DFT results

Compound & Symmetry & System & observed & Method & Remark & Enthalpy of formation [eV/atom] \\
\hline
Ag3 Co1 & #25 & - & - & PBEsol & - & 0.33 \\
Cd5 Hg2 S7 & #160 & - & - & PBEsol & - & -0.49 \\
Ga5PAs2Sb2 & Cm & - & - & PBE+D3(BJ) & doubtful: it includes the strain energy of another functional's geometry & -0.21 \\
Li1 Mn1 O1 S1 & #156 & - & - & PBEsol & - & -1.24 \\
Mn1 V1 Zr1 & #74 & - & - & MACE-MPA-0 (machine-learned potential) & - & -0.21 \\
Pt3 S4 & #227 & - & - & PET-OMat-S (machine-learned potential) & - & -0.29 \\
Mo1 Nb1 O4 & #65 & - & - & LDA & doubtful: it includes the strain energy of another functional's geometry & -2.73 \\
C8 Ta5 Zr3 & #166 & - & - & rSCAN & doubtful: it includes the strain energy of another functional's geometry & -0.90 \\
Mg1 S4 Zn3 & #8 & - & - & MACE-MPA-0 (machine-learned potential) & - & -0.96 \\
Co6 Nb1 W1 & #187 & - & - & AM05 & doubtful: it includes the strain energy of another functional's geometry & -0.16 \\
Ba3HfTi2O9 & Cmm2 & - & - & SevenNet-0+D3(BJ) (machine-learned potential) & - & -3.32 \\
LuAlO3 & R3m & - & - & SevenNet-0 (machine-learned potential) & - & -3.33 \\
NbSi4C5 & Imm2 & - & - & PBE & doubtful: it includes the strain energy of another functional's geometry & -0.04 \\
Al7 As6 P1 & #160 & - & - & PBE & - & -0.51 \\
NbPtSe2Te2 & P2/m & - & - & r2SCAN+rVV10 & doubtful: it includes the strain energy of another functional's geometry & -0.44 \\
As2 Nb1 O6 & #61 & - & - & PBEsol & - & -1.63 \\
Ga7CCl12 & R-3 & - & - & PET-MAD-S 1.6 (machine-learned potential) & - & -0.75 \\
Mg2CdSnO4 & Pm & - & - & LDA & doubtful: it includes the strain energy of another functional's geometry & -1.99 \\
Ag6 Au1 In4 Pd1 & #8 & - & - & r2SCAN & doubtful: it includes the strain energy of another functional's geometry & -0.13 \\
Mn1 Zn3 & #194 & - & - & PBEsol & - & 0.01 \\
Au1 Na1 Te1 & #129 & - & - & r2SCAN & - & -0.50 \\
Ta1 Te8 Zr3 & #10 & - & - & PBE+D3(BJ) & - & -0.75 \\
LiAg3O2 & Pn-3m & - & - & LDA & doubtful: it includes the strain energy of another functional's geometry & -0.39 \\
C3 Hf8 N3 & #8 & Cm-type order, 67% pairs of dissimilar atoms & - & PBEsol & - & -1.31 \\
SMoO6 & P4/n & - & - & PBEsol & - & -1.36 \\
Ge3 Mo2 Si1 & #38 & - & - & PBE+SOC & doubtful: it includes the strain energy of another functional's geometry & -0.21 \\
N2 Nb1 Ti1 & #123 & - & - & PBE & doubtful: it includes the strain energy of another functional's geometry & -1.34 \\
ZrTi3Si4 & Pmm2 & - & - & r2SCAN & doubtful: it includes the strain energy of another functional's geometry & -0.51 \\
yttrium orthotantalate & #12 & - & YTaO4 (M' monoclinic, P2/c): formation enthalpy = -2067 kJ/mol (powder, 298 K, oxide melt solution calorimetry with literature oxide enthalpies) & MACE-MPA-0+D3(BJ) (machine-learned potential) & - & -3.38 \\
Nb1 Ni1 Y1 Zn1 & #6 & - & - & PBE & - & -0.05 \\
Al2 O6 Sn1 Sr1 & #164 & - & - & LDA & doubtful: it includes the strain energy of another functional's geometry & -2.67 \\
F1 N2 P1 Ta2 & #7 & - & - & PBEsol & doubtful: it includes the strain energy of another functional's geometry & -1.32 \\